{"compound": "In2AgTi", "space_group": "P3m1, No. 156", "method": "PBEsol", "remark": "without LO-TO splitting", "ω_max(Γ) [cm⁻¹]": 224}
{"compound": "B2 RuGa", "space_group": "Pm-3m", "method": "r2SCAN", "volume per atom [Å3/atom]": 13.5, "experiment": "volume = 13.64 Å³/atom (diffraction)"}
{"compound": "SrAs2O6", "space_group": "P-31m, No. 162", "method": "PBE", "volume per atom [Å3/atom]": 13.0}
{"compound": "TaCu3S4", "space_group": "I-42m, No. 121", "method": "PET-MAD-S 1.6 (machine-learned potential)", "lowest zone-center optical phonon frequency (negative if imaginary) [cm⁻¹]": 60.53}
{"compound": "AlGaN2", "space_group": "R3m, No. 160", "method": "HSE06@PBE", "calculated energy gap [eV]": 4.01}
{"compound": "AlSc2YN4", "space_group": "Cmmm, No. 65", "method": "PET-OMAD-S+D3(BJ) (machine-learned potential)", "bulk elastic modulus [GPa]": 210}
{"compound": "InSc2N3", "space_group": "I4/mmm, No. 139", "method": "LDA", "volume per atom [Å3/atom]": 11.3}
{"compound": "B2 MgAg", "space_group": "Pm-3m", "method": "LDA", "D(E) averaged from about 0.4 eV below to about 0.4 eV above EF [states/eV per atom]": 0.276}
{"compound": "Al", "system": "(001) biaxial strain, ε = +1.5%", "method": "EAM (force field)", "strain energy Es [meV/atom]": 2.520, "average in-plane normal stress (+ tensile, − compressive) [GPa]": 1.618}
{"compound": "Pd", "system": "+2.25% (001) biaxial strain, out-of-plane dimension fixed", "method": "PBEsol", "basal-plane ρe-ph at 300 K [uOhm cm]": 9.969, "c-axis electron-phonon resistivity at 300 K [uOhm cm]": 10.28, "electron-phonon interaction constant lambda": 0.380, "electron mean free path at 300 K [nm]": 6.523, "experiment": "unstrained Pd (Fm-3m): resistivity = 10.5 μΩ cm (electrical conductivity), resistivity = 10.54 μΩ cm (polycrystal, 293 K, handbook value)"}
{"compound": "AlBAs2", "space_group": "R3m, No. 160", "method": "PBEsol", "volume per atom [Å3/atom]": 18.2}
{"compound": "Na3Li", "space_group": "Fm-3m", "method": "PBEsol", "volume per atom [Å3/atom]": 32.3}
{"compound": "ZnHg2Te3", "space_group": "P3m1, No. 156", "method": "PBEsol", "C44 [GPa]": 14.73, "Poisson's ratio (Voigt–Reuss–Hill average)": 0.336, "polycrystalline longitudinal elastic wave velocity vl [km s⁻¹]": 2.998, "polycrystalline transverse sound velocity [km s⁻¹]": 1.490, "Debye temperature ΘD from the average sound velocity [K]": 156.3}
{"compound": "YNaSe2", "space_group": "R-3m, No. 166", "method": "LDA", "C33 [GPa]": 63.16, "C44 [GPa]": 26.51, "Poisson's ratio (Voigt–Reuss–Hill average)": 0.238, "polycrystalline longitudinal elastic wave velocity vl [km s⁻¹]": 4.245, "polycrystalline transverse sound velocity [km s⁻¹]": 2.488, "Debye temperature ΘD from the average sound velocity [K]": 284.7}
{"compound": "InNaO2", "space_group": "R-3m, No. 166", "method": "PET-OMat-S (machine-learned potential)", "direction-averaged lattice contribution to the thermal conductivity at 300 K [W/(m K)]": 8.190, "lattice thermal conductivity perpendicular to the c axis at 300 K [W/(m K)]": 10.49, "lattice thermal conductivity parallel to c (300 K) [W/(m K)]": 3.579, "orientation-averaged phonon thermal conductivity at 300 K for isotopically pure material [W/(m K)]": 8.197}
{"compound": "hexagonal LiO", "system": "at p = 1.5 GPa", "method": "BLYP+D3(BJ)", "calculated direct band gap [eV]": 1.911, "experiment": "LiO (P63/mmc) at ambient pressure: optical gap = 3.0 eV (powder, 295 K, UV/Vis diffuse reflectance)"}
{"compound": "InAg2Au", "space_group": "P3m1, No. 156", "method": "PBEsol", "C13 [GPa]": 92.71, "C33 [GPa]": 164.7, "C44 [GPa]": 33.37, "direction-averaged ωp [eV]": 6.824, "Drude plasma frequency for light polarized in the basal plane [eV]": 6.549, "c-axis unscreened plasma energy [eV]": 7.344}
{"compound": "ScLiS2", "space_group": "R-3m, No. 166", "system": "at p = 8 GPa", "method": "optB88-vdW", "CBM effective mass [m_e]": 0.47}
{"compound": "rock-salt BaS", "system": "(001) biaxial strain, ε = +0.5%", "method": "r2SCAN", "directionally averaged hole effective mass (harmonic mean) [m_e]": 0.630, "strain energy Es [meV/atom]": 0.466, "average in-plane normal stress (+ tensile, − compressive) [GPa]": 0.544}
{"compound": "GaInN2", "space_group": "R3m, No. 160", "system": "under uniaxial strain of +2.4% in the [0001] direction", "method": "GFN1-xTB (tight binding)", "strain energy Es [meV/atom]": 3.170, "applied uniaxial stress (σ > 0 for tension) [GPa]": 2.910}
{"compound": "CaGaSiH", "space_group": "P3m1", "system": "+3% biaxial strain in the (0001) plane, other dimensions held", "method": "PBEsol", "remark": "doubtful", "average nearest-neighbour interatomic distance [Å]": 2.100}
{"compound": "rock-salt SrS", "space_group": "Fm-3m, No. 225", "system": "at p = 2 GPa", "method": "r2SCAN", "volume per atom [Å3/atom]": 26.7, "experiment": "SrS (Fm-3m) at ambient pressure: volume = 27.26 Å³/atom (diffraction)"}
{"compound": "RuTi", "space_group": "R-3m, No. 166", "method": "optB88-vdW", "D(E) averaged from about 0.4 eV below to about 0.4 eV above EF [states/eV per atom]": 0.335}
{"compound": "AgScO2", "space_group": "P6_3/mmc, No. 194", "method": "AM05", "volume per atom [Å3/atom]": 13.7}